hybrid DFT (HSE06) run on monoclinic ordered Hf₀.₅Zr₀.₅O₂ in Pc, #7, Si_Hf defect, an ordered alloy finished: transition level above valence band (+1/0) = 1.02 eV, transition level below conduction band (+1/0) = 4.56 eV, transition level above valence band (0/-1) = 4.92 eV, transition level below conduction band (0/-1) = 0.66 eV
r2SCAN with HSE06 band edges run on β-magnesium molybdate in C2/m, #12, Cl_O defect, site 8j at 0.14 0.36 0.61 finished: unpaired electrons (charge +1) = 0.00, unpaired electrons (charge 0) = 1, unpaired electrons (charge -1) = 0.00
DFT (r2SCAN) run on delafossite CuEuO₂ finished: volume = 16.4 Å³ per atom [expt.: volume = 16.23 Å³/atom (diffraction)]
r2SCAN+rVV10 run on (1 1 0)-oriented tetragonal In₂TeS₄ surface in I4/m, #87, terminated by half a plane of Te, with S beneath finished: tensile surface stress averaged over directions = 0.0 N/m
r2SCAN+rVV10 with HSE06 band edges run on tetragonal ordered AgIn₀.₅Al₀.₅Te₂ in I-4, #82, N_Te defect, in the growth that favours it most finished: formation energy with Fermi level in mid gap = 3.48 eV
hybrid DFT (HSE06) run on 4H-silicon carbide, P_Si–Hᵢ pair finished: binding energy (positive if they attract) (Fermi level at the valence band's top) = -0.40 eV, binding energy (positive if they attract) (Fermi level at mid-gap) = 0.05 eV, binding energy (positive if they attract) (Fermi level at the conduction band's bottom) = 0.45 eV, binding energy (positive if they attract) (between neutral defects) = 2.39 eV
hybrid DFT (HSE06) run on (10-12)-oriented trigonal RhSrTeO₆ surface in P-31c, #163, terminated by 4 O, with RhTe beneath, from the bulk band edges finished: electron affinity = 4.54 eV
DFT (r2SCAN) run on Sc2IrPt in P4/mmm, (001) surface, ending in Pt over Sc finished: work function = 4.95 eV